DFT results

When rhombohedral C6H12N3OP (space group R3m) (at a pressure of 2 GPa) is calculated with rVV10, the directional harmonic mean hole mass ⟨1/mh*⟩⁻¹ is 1.950 m0.
We ran DFT (r2SCAN) on Ba3SrNb2O9 (space group P-3m1) (remark: doubtful) and found that its directional harmonic mean hole mass ⟨1/mh*⟩⁻¹ is 1.844 m0.
When cubic Mg6TiO8 (space group Fm-3m) (+1% axial strain in the [001] direction) is calculated with DFT (r2SCAN), the directional harmonic mean hole mass ⟨1/mh*⟩⁻¹ is 1.956 m0, the E_strained − E_unstrained is 0.644 meV/atom and the uniaxial stress σ (positive in tension) is 2.040 GPa.
We ran DFT (r2SCAN) on rhombohedral HgSc4As4Se (space group R3m) (remark: doubtful) and found that its directional harmonic mean hole mass ⟨1/mh*⟩⁻¹ is 0.652 m0.
We ran LAK on monoclinic Ga3AlN4 (space group Cm) and found that its directional harmonic mean hole mass ⟨1/mh*⟩⁻¹ is 0.545 m0.
When cubic K2HfPoO6 (space group Fm-3m) is calculated with DFT (r2SCAN) (remark: doubtful), the directional harmonic mean hole mass ⟨1/mh*⟩⁻¹ is 1.428 m0.
We ran DFT (PBEsol) on orthorhombic BaSeI (space group Immm) (remark: doubtful) and found that its directional harmonic mean hole mass ⟨1/mh*⟩⁻¹ is 1.867 m0.
We ran PBEsol+D3 on zinc-blende MgSe (+2.25% shear, axes [001] and [110]) and found that its directional harmonic mean hole mass ⟨1/mh*⟩⁻¹ is 0.536 m0, its E_strained − E_unstrained is 0.937 meV/atom and its shear stress component is 0.502 GPa.
We ran HLE16 on monoclinic HfZr2S3Se3 (space group Cm) and found that its directional harmonic mean hole mass ⟨1/mh*⟩⁻¹ is 0.466 m0.
We ran DFT (PBEsol) on tetragonal NbSbO5 (space group P4/nmm) and found that its directional harmonic mean hole mass ⟨1/mh*⟩⁻¹ is 2.607 m0.
As measured, unstrained SiC (6H, P63mc) has a hole mass of 1 m_e. We ran TM on 6H-SiC (+3.6% shear, axes [11-20] and [1-100]) and found that its directional harmonic mean hole mass ⟨1/mh*⟩⁻¹ is 0.666 m0, its E_strained − E_unstrained is 7.915 meV/atom and its shear stress component is 6.873 GPa.
We ran rev-vdW-DF2 on MgGeO2 (space group Cm) (remark: doubtful: it relaxed to a cell whose proportions differ from the given one's by over 8%) and found that its directional harmonic mean hole mass ⟨1/mh*⟩⁻¹ is 1.779 m0.
We ran DFT (r2SCAN) on AgCd2GaTe4 (space group I-42m) and found that its directional harmonic mean hole mass ⟨1/mh*⟩⁻¹ is 0.220 m0.
We ran vdW-DF-cx on anti-K2NiF4-type K4OBr2 (+3% [110] uniaxial strain, lateral dimensions fixed) (remark: doubtful) and found that its directional harmonic mean hole mass ⟨1/mh*⟩⁻¹ is 1.596 m0.
We ran DFT (r2SCAN) on rhombohedral CdHfO3 (space group R-3) (remark: doubtful) and found that its directional harmonic mean hole mass ⟨1/mh*⟩⁻¹ is 1.935 m0.
When WS2 (single layer, P63/mmc) is measured, the hole mass is 0.4 m_e (monolayer, film, 110 K, ARPES). We ran DFT (LDA) on 3R-WS2 (space group R3m) (+1.5% shear strain between [1-100] and [11-20]) and found that its directional harmonic mean hole mass ⟨1/mh*⟩⁻¹ is 0.731 m0, its E_strained − E_unstrained is 1.224 meV/atom and its shear stress component is 1.551 GPa.
When trigonal YCuP2S6 (space group P-31c) is calculated with r2SCAN+D3(BJ) (remark: doubtful), the directional harmonic mean hole mass ⟨1/mh*⟩⁻¹ is 2.332 m0.
When monoclinic CdZn3SSe3 (space group Cm) is calculated with GLLB-SC, the directional harmonic mean hole mass ⟨1/mh*⟩⁻¹ is 0.333 m0.
We ran GAM on rhombohedral SrPbF6 (space group R-3) (remark: doubtful) and found that its directional harmonic mean hole mass ⟨1/mh*⟩⁻¹ is 6.278 m0.
We ran rVV10 on triclinic C6H8Al2O4 (space group P-1) (remark: doubtful) and found that its directional harmonic mean hole mass ⟨1/mh*⟩⁻¹ is 1.243 m0.
When monoclinic Pb3Ti2SnO9 (space group Cm) (-3% axial strain in the [001] direction) is calculated with AM05, the directional harmonic mean hole mass ⟨1/mh*⟩⁻¹ is 0.627 m0.
We ran rev-vdW-DF2 on orthorhombic AgC6F5 (space group Cmcm) and found that its directional harmonic mean hole mass ⟨1/mh*⟩⁻¹ is 0.972 m0.
We ran SCAN on ScBiO4 (space group Cmmm) and found that its directional harmonic mean hole mass ⟨1/mh*⟩⁻¹ is 1.645 m0 and its median photon energy hν for optical transitions is 6.524 eV.
When monoclinic Si2SSe3 (space group C2/m) (C2/m-type order, 50% pairs of dissimilar atoms) is calculated with GLLB-SC, the directional harmonic mean hole mass ⟨1/mh*⟩⁻¹ is 1.817 m0.